1. ordered Mg$_{0.5}$Zn$_{0.5}$O [No. 156]: r2SCAN lattice constant a 3.260 Å, lattice constant c 10.28 Å, density 4.271 g/cm³, mean distance to the nearest neighbour 1.971 Å, shortest distance from O to its first shell of neighbours 1.960 Å, longest distance from O to its first shell of neighbours 1.992 Å
2. Ba$_3$Sr$_4$O$_7$ [No. 71]: AM05 computed smallest direct gap 2.433 eV
3. In2O3 [P63/mmc], at 4 GPa: LC-ωPBE+SOC lowest optical phonon at the zone centre (negative if imaginary) 71.54 cm⁻¹
4. Zr$_2$Se [No. 194], +1.5% biaxial strain in the (11-20) plane: PBEsol volume 21 Å³ per atom [measured: unstrained Zr2Se (Pnnm): volume 19.91 Å³/atom (diffraction)]
5. In4PAsSb2 [Pmm2], at 6 GPa: PET-OMat-S (machine-learned potential) volume 29 Å³ per atom
6. Ba2ZrSnO6 [Fm-3m]: PBEsol (remark: doubtful: the cell and its end members may not have kept one structure) energy of mixing from BaZrO3 and BaSnO3 in the I4/mcm structure -28.49 meV/atom
7. ThCr2Si2-type LaCo2P2 [I4/mmm], at 4 GPa: PBEsol computed band gap 0.0 eV [measured: LaCo2P2 (I4/mmm) at ambient pressure: band gap 0 eV (a metal, no gap)]
8. Ir$_2$Cu$_2$Rh [No. 12]: PBEsol (remark: doubtful: it relaxed to a cell whose proportions differ from the given one's by over 8%) lowest optical phonon at the zone centre (negative if imaginary) 59.53 cm⁻¹